First-principles data

WNb3 in P4/mmm | MACE-MPA-0 (machine-learned potential) | volume 17.7 Å³ per atom
CsCl-type TiOs | revTPSS | volume 14.4 Å³ per atom [experimental value: volume = 14.61 Å³/atom (diffraction)]
ordered Cs0.25K0.75I in Pm-3m | PBEsol | volume 47.2 Å³ per atom
Ag in Fm-3m, -1.5% biaxial strain in the (001) plane | EAM (force field) | volume 16.9 Å³ per atom [experimental value: unstrained Ag (Fm-3m): volume = 17.06 Å³/atom (diffraction)]